DFT results

Formula  Space group  System  observed  Method  Remark  Result
CsVI3  P63/mmc  without spin polarization  CsVI3 (P63/mmc): volume = 38.72 Å³/atom (diffraction)  DFT-r2SCAN  -  mean atomic volume 38.3 Å³/atom
ZrTi2V2N5  Immm  -  -  DFT-PBE  -  mean atomic volume 9.8 Å³/atom
B4PAsSb2  Pm  -  -  HSE06+D3(BJ)  -  calculated bandgap energy 1.14 eV
Pb4SnS2Te3  C2/m  -  -  DFT-PBEsol  -  distance from tellurium to the closest atom in its first coordination shell 3.118 Å; longest Te bond length in the first coordination shell 3.269 Å
CoNi2Ge6  I4/mmm  on the lattice of CoNi2Si6  -  DFT-PBE  -  density of electronic states g(E) within roughly 0.2 eV on either side of the Fermi level 0.252 states/eV per atom
SbSI (antimony sulfoiodide)  P21/m  ε_[100] = -1%, uniaxial  unstrained SbSI (phase not stated): optical gap = 2.0 eV (approximate, intrinsic absorption edge)  HSE06@PBE  -  calculated bandgap energy 1.98 eV
Cu3Mn  Pmmm  (001) plane strained biaxially by -1.5%  -  DFT-PBEsol  -  density of electronic states g(E) within roughly 0.4 eV on either side of the Fermi level 0.629 states/eV per atom; max. atomic spin moment m_s 3.204 μB; ΔE vs. the undeformed cell 4.893 meV per atom; average in-plane stress (tensile positive) -4.086 GPa
TeSeO6  P6/mmm  using the WSeO6 cell parameters  -  DFT (LDA)  doubtful  density of electronic states g(E) within roughly 0.4 eV on either side of the Fermi level 0.277 states/eV per atom
zinc-blende CdS  F-43m  -  band gap = 2.4 eV (sphalerite)  DFT-HSE06  -  calculated bandgap energy 1.73 eV
ZnCl2  Pnnm  -  -  HSE06@PBE  -  calculated bandgap energy 4.69 eV
SnS2 (tin disulfide)  I4/m  ε_[001] = +0.75%, uniaxial  unstrained SnS2 (P-3m1): density = 4.5 g/cm³ (288 to 298 K)  DFT-PBEsol  -  unit-cell edge length a 13.05 Å; c lattice constant 3.744 Å; density ρ 3.808 g/cm^3; mean NN distance 2.536 Å; distance from sulfur to the closest atom in its first coordination shell 2.519 Å; longest S bond length in the first coordination shell 2.609 Å
TaSn2S3Se3  P3m1  at 0.5 GPa  -  PBE+D3(BJ)  -  volume change -1.428 %
Ti2AlN3  C2/m  -  -  DFT-PBE  -  density of electronic states g(E) within roughly 0.4 eV on either side of the Fermi level 0.278 states/eV per atom; Voigt–Reuss–Hill shear modulus 183.0 GPa; VRH-averaged elastic modulus E 445.4 GPa; Poisson's ratio (Voigt–Reuss–Hill average) 0.217; longitudinal sound velocity v_l (polycrystalline) 10.16 km s⁻¹; isotropic aggregate V_S 6.106 km s⁻¹
Al2ScN3  P3m1  ε_[1-100] = +4.5%, uniaxial  -  DFT-r2SCAN  -  effective mass of electrons 0.81 m_0
calcite-type AlBO3  R-3c  +3% biaxial strain in the (0001) plane  -  DFT-PBEsol  without LO-TO splitting  maximum zone-center phonon frequency (no LO-TO splitting) 1182 cm^-1
TaReSe4  P-6m2  -  -  PBE+D3(BJ)  -  heat of formation -0.47 eV per atom
Co2InNi  Cmmm  on the lattice of Co2PdNi  -  revTPSS  -  density of electronic states g(E) within roughly 0.2 eV on either side of the Fermi level 1.168 states/eV per atom; ⟨v_F⟩ 2.359 10⁵ m/s; electron spin polarization in an energy window around E_F -70.22 %; max. atomic spin moment m_s 1.271 μB
HfNbN2  Imma  at 10 GPa  -  DFT-PBEsol  -  density of electronic states g(E) within roughly 0.4 eV on either side of the Fermi level 0.351 states/eV per atom
TiO  P42/mmc  at 10 GPa  -  DFT (LDA)  -  ⟨v_F⟩ 2.140 10⁵ m/s
MgSnO3  R3c  -2% uniaxial strain along [0001]  -  DFT-PBE  -  mean atomic volume 11.7 Å³/atom
Rb2SiF6  Fm-3m  -0.5% uniaxial strain along [111]  -  DFT-PBEsol  -  ΔE vs. the undeformed cell 0.039 meV per atom; σ_uniaxial (tensile > 0) -0.085 GPa
BiVO4  Cmmm  -  BiVO4 (Pbcn): volume = 13.51 Å³/atom (diffraction)  DFT-PBE  -  mean atomic volume 13.1 Å³/atom
Sn3Si4Ge7  R3m  (0001) plane strained biaxially by +1%  -  DFT-r2SCAN  -  ΔE vs. the undeformed cell 2.314 meV per atom; average in-plane stress (tensile positive) 1.511 GPa
TiHf2Si6  C222  using the TiTa2Si6 cell parameters  -  DFT-PBEsol  -  mean NN distance 2.541 Å; ⟨d⟩ from the Hf site to its 10 NNs 2.686 Å
Hf2ZrNbSe8  P-4m2  -  -  DFT-PBE  -  mean atomic volume 23.6 Å³/atom
Li3CuF6  R-3  -  -  LDA+U  doubtful: it includes the strain energy of another functional's geometry  energy difference ΔE with respect to the Pna21 phase 2.46 meV per atom
ordered SrHf0.5Zr0.5O3  Pmm2  -  -  DFT-PBE  doubtful: it includes the strain energy of another functional's geometry  heat of formation -3.47 eV per atom
Ag2Al3  P-3m1  ε_[0001] = -1.5%, uniaxial  -  DFT-r2SCAN  -  calculated bandgap energy 0.00 eV
CoCuSi2  Pmc21  -  -  DFT-PBE  -  density of electronic states g(E) within roughly 0.2 eV on either side of the Fermi level 0.302 states/eV per atom
NaNbS2  P63/mmc  -1.5% biaxial strain in the (11-20) plane  -  CHGNet 0.3.0 (machine-learned potential)  -  ΔE vs. the undeformed cell 2.309 meV per atom; average in-plane stress (tensile positive) -1.370 GPa
ordered Ge0.5Si0.5O2  Cmmm  -  -  DFT-PBE  -  calculated bandgap energy 2.85 eV
Ge3Si  P-4m2  -  -  revPBE  -  Voigt–Reuss–Hill shear modulus 51.33 GPa; VRH-averaged elastic modulus E 120.9 GPa; c11 130.7 GPa; c12 16.65 GPa; c13 39.13 GPa; c33 112.1 GPa